{"compound": "NaCuI₆", "space_group": "P1̄", "method": "PBEsol+U", "remark": "doubtful: it relaxed to a cell whose proportions differ from the given one's by over 8%", "computed direct band gap [eV]": 0.270}
{"compound": "SrS₄", "space_group": "C2/c", "method": "SevenNet-l3i5 (machine-learned potential)", "remark": "without LO-TO splitting", "ω_max(Γ) [1/cm]": 481}
{"compound": "HfTe2", "space_group": "P63mc", "system": "+0.8% biaxial strain in the (0001) plane", "method": "rev-vdW-DF2", "computed band gap Eg [eV]": 0.0}
{"compound": "Nb₇Ru", "space_group": "I4/mmm", "method": "PET-OMat-S (machine-learned potential)", "remark": "without LO-TO splitting", "ω_max(Γ) [1/cm]": 237}
{"compound": "Na4LiI5", "space_group": "R-3m", "method": "r2SCAN", "computed band gap Eg [eV]": 4.6}
{"compound": "Sr₃NiO₄", "space_group": "R3̄c", "method": "rigid-ion Morse (force field)", "bulk elastic modulus [GPa]": 73}
{"compound": "C₁₈H₁₀Cl₂O₂S₂", "space_group": "P1̄", "system": "at 1 GPa", "method": "HSE06+D3", "lattice parameter a [angstrom]": 3.801, "unit-cell edge length b [angstrom]": 8.654, "cell length c [angstrom]": 11.11, "crystallographic density Dx [g/cm³]": 1.798, "mean nearest-neighbor separation [angstrom]": 1.262, "min. O–1NN distance [angstrom]": 1.224, "lab value": "C18H10Cl2O2S2 (P-1): a = 3.861, b = 8.825, c = 11.232 Å (single crystal, 130 K, single-crystal X-ray diffraction, on the paper's own axes)"}
{"compound": "C₅H₄P₂O₃Se₂", "space_group": "P1̄", "system": "at 2 GPa", "method": "GW (G₀W₀@r2SCAN)", "computed direct band gap [eV]": 3.157}